## rock-salt NaF (Fm-3m)
PBE+D3 results
volume: 12.4 Å³ per atom
experiment: volume = 12.44 Å³/atom (303 K, diffraction)

## magnesium germanium nitride (R3m, No. 160)
MACE-MPA-0 (machine-learned potential) results
volume: 12.5 Å³ per atom

## Mo2Se3Te (P3m1, No. 156)
PET-OMat-S+D3(BJ) (machine-learned potential) results
volume: 20.8 Å³ per atom

## IrCo (R-3m, No. 166)
SevenNet-0 (machine-learned potential) results
volume: 12.7 Å³ per atom

## TiCoNiSi6 (I4mm, No. 107)
CHGNet 0.3.0 (machine-learned potential) results
volume: 14.1 Å³ per atom

## Fe3AlO6 (R3), +0.8% uniaxial strain along [0001]
rigid-ion Morse (force field) results
volume: 9.2 Å³ per atom

## Hf3SSe5 (R3, No. 146)
PET-OMat-S+D3(BJ) (machine-learned potential) results
volume: 23.9 Å³ per atom

## Ta6SnGe (Pm-3, No. 200)
DFT-PBE results
volume: 18.1 Å³ per atom

## Fe2CoMn (P4/mmm, No. 123)
DFT-PBE results
volume: 11.3 Å³ per atom

## TlFeGeO4 (P2_13, No. 198)
PBE+U results
volume: 19.4 Å³ per atom

## HfTaNbSi6 (P2, No. 3)
DFT-PBEsol results
volume: 14.8 Å³ per atom

## Zr2VN3 (P-3m1)
PET-OMat-S (machine-learned potential) results
volume: 11.1 Å³ per atom

## In4TeSe2S (P3m1, No. 156), ordering with P3m1 symmetry, 12% of pairs unlike
PBE+D3(BJ) results
volume: 30.1 Å³ per atom

## rock-salt lead(II) selenide (Fm-3m, No. 225), (001)-plane biaxial strain: +1%
GFN1-xTB (tight binding) results
volume: 26.5 Å³ per atom
experiment: unstrained PbSe (Fm-3m): volume = 28.67 Å³/atom (298 K, diffraction)

## InB2N2Sb (Cm)
PET-OMAD-S (machine-learned potential) results
volume: 20.8 Å³ per atom

## lanthanum yttrium sulfide (P3m1, No. 156), -0.5% uniaxial deformation along [11-20]
MACE-MPA-0+D3(BJ) (machine-learned potential) results
volume: 24.5 Å³ per atom

## L11 NiCu (R-3m, No. 166)
DFT-PBEsol results
volume: 10.8 Å³ per atom

## VMoSe5 (I4mm, No. 107)
vdW-DF-C09 results
volume: 35.5 Å³ per atom

## Hf2ZrS5Se (P3m1, No. 156)
PBE+D3(BJ) results
volume: 22.1 Å³ per atom

## Sb4Al2P3As3 (P3m1, No. 156), pressure: 3 GPa
PET-OMAD-S+D3(BJ) (machine-learned potential) results
volume: 24.4 Å³ per atom

## Gd2Au2GaP (P-6m2), at 8 GPa
PET-OMat-S (machine-learned potential) results
volume: 19.7 Å³ per atom

## IrSi2 (Fm-3m), +2.4% uniaxial strain along [001]
DFT-PBEsol results
volume: 15.3 Å³ per atom

## bismuth monotelluride (F-43m, No. 216)
PBE+D3(BJ) results
volume: 45.2 Å³ per atom
experiment: BiTe (P-3m1): volume = 33.94 Å³/atom (diffraction)

## Fe7Mn (Cmmm, No. 65)
DFT-PBE results
volume: 11.3 Å³ per atom